Computed values

crystal	space group	system	functional	remark	electron band mass [m0]	measured
B1 In1 P1 Sb1	R3m, no. 160	-	WC	-	0.32	-
calcium cyanamide (CaCN2)	R-3m, no. 166	at p = 4 GPa	r²SCAN	-	0.59	-
tetragonal barium peroxide	I4/mmm, no. 139	-	r²SCAN	-	0.54	-
Ag3 Cu1 I4	P-43m, no. 215	-	GGA-PBEsol	-	0.15	-
3C-gallium(III) phosphide	-	(001) in-plane biaxial strain of -0.8%	GGA-PBE	-	0.31	GaP (F-43m): electron mass = 0.25 m_e (n-type, cyclotron mass, B along [100], pulsed-field cyclotron resonance)
2H-tin(IV) sulfide	P-3m1, no. 164	(0001) in-plane biaxial strain of +1%	PBEsol+D3(BJ)	-	0.36	-
Al1 As1 In1 P1	Pmm2, no. 25	-1.5% (001) biaxial strain, out-of-plane dimension fixed	PBEsol+D3(BJ)	-	0.30	-
cubic boron phosphide	-	at p = 6 GPa	PBE+D4	-	0.30	BP (zincblende, F-43m) at ambient pressure: electron mass = 0.67 m_e (300 K)
InGa2AlAs4	P-4m2	on the lattice of InGa2AlP4	PBE+D3	-	0.08	-
Ga1 N3 Sc1 Y1	P3m1, no. 156	cell parameters taken from ScInGaN3	GGA-PBE	-	0.35	-
O4 Si1 Sn1	I-4, no. 82	uniaxially strained by -2.4% along [001]	r²SCAN	-	0.59	-
antifluorite lithium telluride	-	-	LDA	-	0.35	-
Al1 B1 P2	P3m1, no. 156	-	LDA	-	0.28	-
cubic BaF2	Fm-3m	-	LDA	-	0.48	-
hexagonal lanthanum oxysulfide	P-3m1, no. 164	+2.4% (0001) biaxial strain, out-of-plane dimension fixed	LAK	-	1.02	-
3C-silicon carbide	-	uniaxially strained by -1% along [110]	rSCAN	-	0.29	unstrained SiC (zincblende, F-43m): electron mass = 0.31 m_e
Al4 As3 P1	P-43m, no. 215	-	GGA-PBEsol	-	0.30	-
copper tantalum sulfide (Cu3TaS4)	I-42m, no. 121	-	r²SCAN	-	0.50	-
In2GaN3	Immm	on the lattice of Sc2GaN3	GGA-PBEsol	-	0.27	-
cubic double perovskite lead magnesium tungstate	-	-	vdW-DF2	-	1.06	-
Bi1 Co1 Ti1	F-43m, no. 216	-	r²SCAN	-	1.95	-
TiSiC2	P3m1	-	GGA-PBEsol	doubtful	0.25	-
rock-salt zinc(II) oxide	Fm-3m, no. 225	at p = 12 GPa	r²SCAN	-	0.23	ZnO (P63mc) at ambient pressure: electron mass = 0.26 m_e (average over directions if wurtzite)
As1 Ba1 Li1	P-6m2, no. 187	at p = 1 GPa	WC	-	0.11	-
Cs3KF4	Pm-3m	-	PBE+D3(BJ)	-	0.46	-
2H-zinc sulphide	-	-	mBJ	-	0.27	electron mass = 0.28 m_e (experimental value quoted from Madelung's 1992 compilation)
B2 Ga1 N2 P1	P3m1, no. 156	-	LAK	-	0.44	-
rhombohedral germanium monotelluride	-	(0001) in-plane biaxial strain of -0.8%	r²SCAN	-	0.18	-
rock-salt PbSe	Fm-3m	+0.75% biaxial strain in the (001) plane	GGA-PBEsol	doubtful: the gap is so narrow that the bands may be inverted	0.10	unstrained PbSe (Fm-3m): electron mass = 0.3 m_e (average weighted mass)
Mg1 O2 Zn1	P-4m2, no. 115	+2% (100) biaxial strain, out-of-plane dimension fixed	PBE+rVV10L	-	0.25	-
half-Heusler TaFeSb	-	-	r²SCAN	-	0.35	-
InAlN2	R3m	-1.6% biaxial strain in the (0001) plane	GGA-PBE	-	0.14	-